Calculated properties

Sc2InBN4 (P3m1); PET-OMat-S (machine-learned potential); formation energy per atom -0.7 eV atom⁻¹
Ta2NaLaO7 (I-4m2); DFT (r2SCAN); formation energy per atom -3.2 eV atom⁻¹
PtSi (Fm-3m); DFT (PBEsol); formation energy per atom -0.4 eV atom⁻¹; vs experiment: PtSi (Pnma): formation enthalpy = -120 kJ/mol (298.15 K)
Al3Zr2C4 (P6_3/mmc); DFT (r2SCAN); formation energy per atom -0.7 eV atom⁻¹
In3ScO6 (R3); DFT (PBE) (remark: doubtful: it includes the strain energy of another functional's geometry); formation energy per atom -2.0 eV atom⁻¹
BaSiO3 (Amm2); AM05; formation energy per atom -2.7 eV atom⁻¹; vs experiment: BaSiO3 (P212121): formation enthalpy = -1597 kJ/mol (298 K)
NbTaN2 (P-3m1); MACE-MPA-0 (machine-learned potential); formation energy per atom -1.1 eV atom⁻¹
Hf3NbC2N2 (Cm); PET-MAD-S 1.6 (machine-learned potential); formation energy per atom -1.5 eV atom⁻¹
Al8Cu2PtCo (C222); DFT (PBEsol) (remark: doubtful: it includes the strain energy of another functional's geometry); formation energy per atom -0.4 eV atom⁻¹
NiPtFe2 (P4/mmm); RPBE; formation energy per atom -0.2 eV atom⁻¹
Mg3ZnGe2O8 (R-3m); DFT (PBEsol); formation energy per atom -2.2 eV atom⁻¹
AlIn2Sb3 (I-4m2); PET-OMat-S (machine-learned potential); formation energy per atom -0.1 eV atom⁻¹
CrW2Ta2Ti (C2/m); DFT (PBE) (remark: doubtful: it includes the strain energy of another functional's geometry); formation energy per atom 0.0 eV atom⁻¹
SnZrS4 (P-3m1); PBE+D3(BJ); formation energy per atom -1.1 eV atom⁻¹
Sn3S2Se (P2/m); DFT (PBEsol); formation energy per atom -0.4 eV atom⁻¹
InAlP2 (Cm); MACE-MPA-0 (machine-learned potential); formation energy per atom -0.4 eV atom⁻¹
V4Mn2Si5 (Ibam); DFT (PBE); formation energy per atom -0.4 eV atom⁻¹
ReSeS (P-3m1); rev-vdW-DF2; formation energy per atom -0.2 eV atom⁻¹
NiTi2ZrSi4 (Pmm2); DFT (PBEsol); formation energy per atom -0.5 eV atom⁻¹
AgY (Cmcm); PW91 (remark: doubtful: it includes the strain energy of another functional's geometry); formation energy per atom -0.3 eV atom⁻¹; vs experiment: AgY (Pm-3m): formation enthalpy = -53.6 kJ/mol
IrCaSi3 (I4mm); DFT (PBE); formation energy per atom -0.6 eV atom⁻¹
cubic PbHfO3 (Pm-3m), started as Pmmm; rSCAN (remark: doubtful: it includes the strain energy of another functional's geometry); formation energy per atom -2.9 eV atom⁻¹
Cu7AgO4 (P2/m); DFT (PBE) (remark: doubtful: it includes the strain energy of another functional's geometry); formation energy per atom -0.3 eV atom⁻¹
PtSSe, nanosheet; PET-OMat-S+D3(BJ) (machine-learned potential); formation energy per atom -0.3 eV atom⁻¹
Al2BiLaO6 (R32); SevenNet-0+D3(BJ) (machine-learned potential); formation energy per atom -2.8 eV atom⁻¹
TiWRuCo (P4mm); PET-OMat-S (machine-learned potential); formation energy per atom -0.2 eV atom⁻¹
NbAuP2 (R-3m); DFT (PBEsol); formation energy per atom -0.1 eV atom⁻¹
Sn3Si2C3 (P3m1); DFT (PBE) (remark: doubtful: it includes the strain energy of another functional's geometry); formation energy per atom 0.4 eV atom⁻¹
AgNiCu2 (F-43m); WC; formation energy per atom 0.2 eV atom⁻¹
Hg3SSe2 (P-3m1); DFT-LDA; formation energy per atom -0.1 eV atom⁻¹
Hf2Si3C5 (P3m1); PET-OMAD-S+D3(BJ) (machine-learned potential); formation energy per atom -0.1 eV atom⁻¹
Ni3PdGe4 (P2_1/m); DFT (PBE); formation energy per atom -0.3 eV atom⁻¹